Calculated properties

At the r²SCAN level, the (110) surface plane of Heusler Co2FeGe (Fm-3m, no. 225) shows a surface energy of 1.99 J/m2. At the r²SCAN level, VRh3 (Pm-3m, no. 221) shows a mean energy of a set of vacancies of 2.52 eV. According to HSE06, Ni2In2O7 (Fd-3m) has a theoretical band gap of 2.35 eV. According to r2SCAN+rVV10, Na2MnTeO6 (P-31c) has a shear modulus of 52 GPa and a Young's modulus of 132 GPa. According to HSE06+D3, ZnSnSb2 (I-42d) has a formation energy of -0.05 eV/atom. According to r²SCAN, Li2Pt3 (P4332, no. 212) has a shear modulus of 50 GPa and a Young's modulus of 135 GPa. At the r²SCAN level, NiPtSn (P63/mmc, no. 194) shows a formation energy of -0.25 eV/atom. According to r²SCAN, the (0001) surface plane of Ti4Ta2Sn3C4 (P-6m2, no. 187) (slab: large) has an adsorption energy of CO by r2SCAN of -0.04 eV. According to r²SCAN, NbRh4Ga3 (P4/mmm, no. 123) has a volume of 14.2 Å³/atom. According to r²SCAN, Rb3W2O8 (P-1, no. 2) has a bulk modulus of 30 GPa. According to r²SCAN, the (310) surface plane of titanium monoxide (TiO) (Pm-3m, no. 221) has a surface energy of 1.52 J/m2. According to r2SCAN+rVV10, Ta3W2Sb (P4/nmm, no. 129) has a density of 15.34 g/cm³, an energy above competing phases of 86 meV/atom, a cohesive energy of 7.51 eV/atom and a states at Fermi level of 0.53 per eV per atom. At the r²SCAN level, Sc2Zr3Hg4B8 (P-3m1) shows a magnetic moment of 0.00 μB/atom. According to HSE06, CaAlSnN3 (Cc) has a theoretical band gap with spin-orbit coupling of 3.21 eV and an energy above competing phases of 13 meV/atom. According to RPBE, the (010) surface plane of NiCu3 (Cmmm, no. 65) (treated as non-magnetic) has a work function of 4.71 eV. At the r2SCAN+rVV10 level, Zn2ScTe4 (C2/m, no. 12) shows a magnetic moment of 0.00 μB/atom. According to r²SCAN, AgAsO2F2 (Cmmm, no. 65) has a volume of 12.7 Å³/atom. According to r2SCAN+U, Ti3VO8 (C222) has a density of 3.90 g/cm³ and an energy above competing phases of 109 meV/atom. According to r²SCAN, a dilute O solute in ScHfN (Cmmm) has a heat of solution of O on N's site of -6.46 eV, a heat of solution of O on N's site at saturation of 0.55 eV and a change of volume by one atom of O on N's site of -0.7 Å³. At the r²SCAN level, the (111) surface of Ni3Al2Ge (P4/mmm) (no spin) shows a work function of 4.80 eV. According to r²SCAN, KErS2 (R-3m, no. 166) has a volume of 25.3 Å³/atom. In the lab, KErS2 (R-3m) shows a volume of 25.17 Å³/atom (296 K, diffraction). According to the study of a defect (r2SCAN, against HSE06's band edges, with one trapped carrier's self-interaction removed), Li on Mg's site in chalcopyrite MgSiAs2 (I-42d) has a dopant's formation energy in mid-gap of 0.34 eV. At the r²SCAN level, Ba8NiPt7Si8 (R3, no. 146) shows a magnetic moment of 0.00 μB/atom. At the r2SCAN+rVV10 level, Cs2BiF7 (Fmm2, no. 42) shows a volume of 23.3 Å³/atom.